{"formula": "rhombohedral Al4C3", "sg": "R-3m", "xc": "HSE06", "calculated E_gap [eV]": 2.1, "experiment": "band gap = 2.3 eV (single crystal, optical absorption)"}